{"compound": "Ag2SrSiSSe3", "space_group": "P1", "system": "neutral Se vacancy (site 3 of 3), 32-atom cell, μi = μi(pure element)", "method": "r2SCAN+D3(BJ)", "formation energy [eV]": 2.17}
{"compound": "PtCuCaGe2", "space_group": "I-4m2", "system": "neutral Pt-on-Ge antisite, cell size N_atoms = 25", "method": "mBEEF", "DOS near EF (about ±0.4 eV) [states/eV per atom]": 0.417}
{"compound": "HgCd2MgTe4", "space_group": "P3m1", "method": "GGA-PBEsol", "orientationally averaged effective hole mass (harmonic average) [mₑ]": 0.122, "GH [GPa]": 12.90, "isotropic Young's modulus in the Voigt–Reuss–Hill (VRH) scheme [GPa]": 34.92, "elastic tensor component C11 [GPa]": 58.83, "elastic tensor component C12 [GPa]": 33.72}
{"compound": "Ga3K", "space_group": "F222", "system": "Ge replacing Ga (6-fold site), substitution level 1/18", "method": "r²SCAN", "ΔE_sub [eV]": 0.82}
{"compound": "CoAl4NiPt4", "space_group": "Amm2", "method": "GGA-PBEsol", "remark": "doubtful: the cell and its end members may not have kept one structure", "enthalpy of mixing ΔH_mix from the Cmmm end members Pt4NiAl5 and Pt4NiCo5 [meV per atom]": -42.29}
{"compound": "Zr4Hf3CN6", "space_group": "P1", "system": "O replacing N (site 1 of 6), substitution level 1/12", "method": "GGA-PBEsol", "ΔE_sub [eV]": -1.16}
{"compound": "Zn2SiO4-V", "space_group": "Imma", "method": "HSE", "lattice parameter a [Å]": 5.741, "unit cell dimension b [Å]": 11.51, "lattice parameter c [Å]": 8.422, "lab value": "a = 5.74, b = 11.507, c = 8.396 Å (diffraction, on the paper's own axes)"}
{"compound": "Al6IrSi2", "space_group": "P-62m", "system": "(10-10) surface plane, t_film = 5.8 Å", "method": "r²SCAN", "surface energy σ [J/m²]": 0.93}
{"compound": "Hf4MgN5", "space_group": "I4/m", "method": "r²SCAN", "lattice parameter a [Å]": 7.112, "lattice parameter c [Å]": 4.483, "density [g/cc]": 11.84, "mean nearest-neighbor separation [Å]": 2.229, "shortest interatomic distance [Å]": 2.226}
{"compound": "Co16MoFe", "space_group": "C2/m", "method": "BEEF-vdW", "remark": "doubtful: it includes the strain energy of another functional's geometry", "enthalpy of formation [eV per atom]": 0.08}
{"compound": "Zn3Zr", "space_group": "P63/mmc", "system": "(0001) surface plane, t_film = 6.5 Å", "method": "r²SCAN", "mean nearest-neighbor separation [Å]": 2.703, "slab thickness between the outermost nuclei [Å]": 4.431, "shortest interatomic distance [Å]": 2.670}
{"compound": "Zn5Cd2S7", "space_group": "Cm", "system": "Mg replacing Cd (site 1 of 2), substitution level 1/4", "method": "HSE", "theoretical widest DOS gap near the Fermi level EF [eV]": 2.983, "theoretical HOMO-LUMO energy gap ΔEHL [eV]": 2.983}